Simulation summary

Crystal & Symmetry & Case & Theory & Remark & Result & expt. \\
\hline
NiGe & P213 & - & OFR2 & - & density of states within about 0.4 eV of the Fermi level 0.477 states/eV per atom & - \\
Sr2Cu2HfSe5 & C2/m & (010) surface, 8.0 Å film & HSE & - & electron affinity 2.9 eV & - \\
K2PRb (110) surface & Fm-3m, no. 225 & slab thickness = 8.4 Å & HISS & - & calculated smallest direct gap 0.718 eV & - \\
zirconium titanium niobium nitride (ZrTiNb$_{2}$N$_{4}$) & P3m1 & (11$\bar{2}$0)-oriented surface, 7.5 Å thick film & MS-B86bl & - & calculated band gap 0.0 eV & - \\
TaMoSe3Te & Cm & sheet, 2 layers & HSE06+D3(BJ) & doubtful & electron affinity 5.2 eV & - \\
K4ZnCdPbSn & Cm & - & HSE12s & doubtful: it includes the strain energy of another functional's geometry & energy of mixing from K4Zn2PbSn and K4Cd2PbSn in the Amm2 structure 0.075 meV/atom & - \\
tantalum molybdenum tungsten boride (TaMo$_{3}$W$_{4}$B$_{4}$) & Amm2 & - & PET-OMat-S (machine-learned potential) & - & formation energy -0.3 eV/atom & - \\
titanium tin carbide (Ti$_{3}$SnC) & Cmcm & neutral missing tin atom, 30-atom supercell, elemental reference states & SevenNet-l3i5 (machine-learned potential) & - & formation energy 2.3 eV & - \\
CuIn5 & I4/mcm & Fe substituting for Cu, 1 in 4 & HSEsol & doubtful & density of states within about 0.4 eV of the Fermi level 0.287 states/eV per atom & - \\
gold indium antimonide (Au$_{5}$In$_{6}$Sb$_{4}$) & P1 & neutral indium-on-gold antisite (site 4 of 5), 30-atom supercell, elemental reference states & PET-OMat-S (machine-learned potential) & - & formation energy 0.8 eV & - \\
Y4Zn3Al & R-3m & (10-10) surface, 4.3 Å film & r²SCAN & - & work function 3.2 eV & - \\
barium disilicide & P6/mmm & - & OFR2 & doubtful: it includes the strain energy of another functional's geometry & formation energy -0.4 eV/atom & BaSi2 (Pnma): formation enthalpy = -140 kJ/mol (powder, Knudsen effusion vapour pressures) \\
Mg$_{4}$La$_{2}$PtCu intermetallic & Amm2 & (010)-oriented surface, 8.7 Å thick film & r²SCAN+SOC & - & work function 3.2 eV & - \\
CdZn$_{3}$SeS$_{2}$Te & Imm2 & - & PET-OMat-S (machine-learned potential) & - & bulk modulus 53 GPa & - \\
TiFePt$_{2}$ intermetallic & P4/mmm & substitutional ruthenium on the iron site, 1 out of 8 & optB88-vdW & doubtful & density of states within about 0.4 eV of the Fermi level 0.579 states/eV per atom; spin polarisation near the Fermi level -68.10 %; net spin moment of the cell 14.8 μB; largest spin moment on one atom 2.505 μB & - \\
Sc$_{2}$S$_{2}$Te & Immm & - & HSE & - & calculated band gap 1.6 eV & - \\